When C<sub>10</sub>H<sub>6</sub>Br<sub>2</sub>AgI<sub>4</sub>N<sub>2</sub> [P-1] (under 2 GPa pressure) is calculated with HSE06+D3(BJ), the volume is 15.8 Å³/atom.
When HfGeW₂Si₂ [Amm2] is calculated with r2SCAN, the volume is 15.4 Å³/atom.
We ran PBEsol on SnGaTi<sub>6</sub> [Pmm2] and found that its volume is 16.6 Å³/atom.
When Ga3AlAs3Sb [R3m] (+2.4% biaxial strain in the (0001) plane) is calculated with PET-OMat-S+D3(BJ) (machine-learned potential), the volume is 25.2 Å³/atom.
When SrKCO<sub>3</sub>F [P-6m2] (biaxial ε<sub>∥</sub> = -1%, (0001) plane) is calculated with PBEsol, the volume is 15.7 Å³/atom. Measurements on unstrained SrKCO3F (P-6m2) find a volume of 16.07 Å³/atom (293 K, diffraction).
We ran PBEsol on IrMn<sub>2</sub> [C2/m] (under 6 GPa pressure) and found that its volume is 11.5 Å³/atom.
When zinc telluride [P6<sub>3</sub>mc] is calculated with PBEsol, the volume is 27.7 Å³/atom. Experiment gives ZnTe (F-43m) a volume of 28.22 Å³/atom (diffraction).
We ran HSE06 on AuCuO [P21/m] (+1% biaxial strain in the (100) plane) and found that its volume is 15.4 Å³/atom.